Simulation summary

Formula & Space group & System & Functional & Result & experimental value \\
\hline
TiWO5 & P21/c & - & r2SCAN & modulus of rigidity 74 GPa; Young modulus 185 GPa & - \\
orthorhombic Si$_{2}$(CN$_{2}$)N$_{2}$ & Aea2 & - & r2SCAN & static k value 6.3 & - \\
rhombohedral As$_{2}$Te$_{2}$Se & R-3m & - & rev-vdW-DF2 & magnetic moment per atom 0.00 μB/atom & - \\
NdPaO4 & R-3m & - & r2SCANh & mass per unit volume 8.89 g/cm3; formation energy with respect to competing phases -190 meV atom⁻¹ & - \\
tetragonal Li$_{2}$YScGe$_{2}$ & P-4m2 & temperature: 300 & Boltzmann equation in the hybrid HSE06 & orientation-averaged phonon thermal conductivity at 300 K calculated with the HSE06 hybrid functional 9.4 W m⁻¹ K⁻¹; smallest principal value of the HSE06 BTE lattice thermal conductivity tensor at 300 K 7.88 W m⁻¹ K⁻¹; lattice thermal conductivity anisotropy ratio κ$_{max}$/κ$_{min}$ at 300 K (BTE, HSE06) 1.29; mean ratio of phonon linewidth to phonon frequency at 300 K from the Boltzmann equation with HSE06 force constants 0.76 %; ratio of coherences' conductivity κ$_{C}$ to total lattice thermal conductivity at 300 K (Boltzmann equation, HSE06) 0.52 % & - \\
orthorhombic NaCuO$_{2}$ & Cmcm & - & r2SCAN+U & modulus of rigidity 26 GPa; Young modulus 68 GPa & - \\
HfWRe2N6 & Amm2 & - & HSE06 & computed direct gap E$_{g}$^dir 0.45 eV & - \\
TmTh2Pt2AgPbSn2 & P3m1 & - & HSEsol & V/N 25.1 Å^3/atom & - \\
MnZnP7 & P1 & - & r2SCAN & static k value 21.4 & - \\
orthorhombic Ni$_{8}$Pt & Immm & (010) surface & r2SCAN & surface energy γ 2.27 J m⁻² & - \\
Ho3Ni2TaO9 & P21/c & - & r2SCAN+U & E$_{f}$ -3.13 eV atom⁻¹ & - \\
orthorhombic MnScGaS$_{4}$ & Pnma & - & time-dependent r2SCAN & TDDFT principal electron energy-loss peak position 19.2 eV & - \\
orthorhombic ZnGaGeN$_{3}$ & Pna2$_{1}$ & - & HSE06 & computed band gap E$_{g}$ 3.17 eV & ZnGaGeN3 (alloy, P63mc): band gap = 3.03 eV (diffuse reflectance) \\
monoclinic NbMoO$_{2}$F$_{6}$ & C2 & temperature: 300 & Boltzmann equation in r2SCAN+U+rVV10 & mean relative phonon linewidth at 300 K (dispersion-corrected r2SCAN+U) 3.1 %; relative contribution of phonon coherences to the lattice thermal conductivity at 300 K (BTE, r2SCAN+U) 9.49 % & - \\
monoclinic VTcN$_{4}$H$_{4}$ & Pm & (001) surface & r2SCAN+rVV10 & surface energy γ 0.23 J m⁻² & - \\
cubic FeCo$_{3}$ & Pm-3m & - & r2SCAN & mass per unit volume 8.73 g/cm3; formation energy with respect to competing phases 97 meV atom⁻¹; crystal binding energy relative to isolated atoms 4.72 eV atom⁻¹; DOS at the Fermi level 0.54 per eV per atom & - \\
tetragonal TlInSe$_{2}$ & I4/mcm & - & r2SCAN & modulus of rigidity 14 GPa; Young modulus 36 GPa & - \\
rhombohedral Sm$_{6}$TaO$_{12}$ & R-3 & - & r2SCAN & mass per unit volume 7.64 g/cm3; formation energy with respect to competing phases 25 meV atom⁻¹ & - \\
trigonal BiTe$_{4}$I & P3m1 & - & r2SCAN & mass per unit volume 6.15 g/cm3; formation energy with respect to competing phases 51 meV atom⁻¹; crystal binding energy relative to isolated atoms 2.26 eV atom⁻¹ & - \\
cubic MgZr$_{3}$C & Pm-3m & - & r2SCAN & modulus of rigidity 89 GPa; Young modulus 216 GPa & - \\
Mg3Ta6O11 & P-3m1 & temperature: 300 & Boltzmann equation in r2SCAN & mean κ$_{lat}$ at T = 300 K obtained by solving the phonon Boltzmann equation with r2SCAN force constants 16.99 W m⁻¹ K⁻¹; minimum over directions of the lattice thermal conductivity κ$_{l}$ at 300 K from r2SCAN Boltzmann transport 13.77 W m⁻¹ K⁻¹; ratio of κ$_{L}$ in the most conductive direction to that in the least conductive at 300 K (Boltzmann transport, r²SCAN) 1.35; mean relative spectral width of the phonon modes at 300 K from Boltzmann transport theory at the r²SCAN level 0.87 %; off-diagonal share of the lattice thermal conductivity at 300 K from r2SCAN Boltzmann transport 1.36 % & - \\
monoclinic CsKPdC$_{2}$ & C2/m & - & r2SCAN & compression modulus 33 GPa & - \\
GdFeO₃ & R3c & - & r2SCAN+U & E$_{f}$ -2.77 eV atom⁻¹ & GdFeO3 (Pnma): formation enthalpy = -1360 kJ/mol, or -2.82 eV/atom (298.15 K, solid-state electrochemical cells and DSC) \\
monoclinic Cs$_{2}$VSe$_{3}$ & C2/m & (001) surface & r2SCAN & surface energy γ 0.16 J m⁻² & - \\